In the lab, unstrained MgGa2O4 (alloy, Fd-3m) shows a highest zone-centre phonon of 752.2 cm⁻¹ (Raman). PBEsol gives normal spinel magnesium gallate (biaxially strained by -1% in the (001) plane) (remark: without LO-TO splitting) a highest Γ-point phonon frequency of 686 cm-1. AM05 predicts that BaSrZrTiO6 [P42/mmc, tetragonal] (remark: doubtful: it includes the strain energy of another functional's geometry) has an energy relative to the F-43m ordering of -1.756 meV atom⁻¹. PBE gives Mg2SnSe3 [Immm, orthorhombic] a formation enthalpy of -0.9 eV per atom. SCAN predicts that carbon dioxide (CO2) [P6222, hexagonal] has a computed E_g^dir of 7.066 eV. RPBE predicts that bismuth antimonide (BiSb) [P63mc, hexagonal] has a Fermi-surface average of v_F of 3.741 10⁵ m/s. PBEsol predicts that Cu2PdSn [Fm-3m, cubic] (remark: without LO-TO splitting) has a highest Γ-point phonon frequency of 190 cm-1. Experiment gives unstrained SnS2 (P-3m1) a static permittivity of 6.2 (along c, infrared reflectivity). PBE+D3(BJ) gives 4H-tin disulfide (biaxially strained by +0.8% in the (0001) plane) a total (electronic + ionic) dielectric constant of 15. r2SCAN predicts that In3P2As [Pmm2] (-2% biaxial strain in the (001) plane) has an a-axis length of 4.140 Å, a lattice constant b of 12.43 Å, a lattice constant c of 6.092 Å, a mass per unit volume of 5.101 g/cm^3, an average distance from each atom to its closest neighbor of 2.557 Å and a min. As–1NN distance of 2.608 Å. revTPSS predicts that NbVP2 [Imm2] (remark: doubtful) has a DOS within ~0.2 eV of E_F of 0.228 states/eV per atom. r2SCAN predicts that NiRu [P4/mmm, tetragonal] (in the unit cell of NiFe) has a DOS within ~0.2 eV of E_F of 1.077 states/eV per atom, a Fermi-surface average of v_F of 4.520 10⁵ m/s, a G_VRH of 162.6 GPa, an aggregate Young's modulus Y (VRH) of 430.0 GPa, an elastic stiffness coefficient c11 of 582.3 GPa and an elastic stiffness coefficient c12 of 306.6 GPa. PBE gives LaRu2P2 [I4/mmm, tetragonal] a DOS within ~0.2 eV of E_F of 0.533 states/eV per atom, a Drude ħω_p (rms average over x, y and z) of 4.273 eV, an intraband plasma frequency ω_p (E ∥ ab) of 3.682 eV, a c-axis Drude plasma frequency of 5.259 eV, a direction-averaged resistivity scaling figure of merit (ρ_0λ) of 13.85 10⁻¹⁶ Ω m² and a product of resistivity and electron mean free path in the ab plane of 19.62 10⁻¹⁶ Ω m². PBE0 predicts that KScSn2O6 [Amm2, orthorhombic] (at 4 GPa) has a computed band gap E_g of 4.1 eV.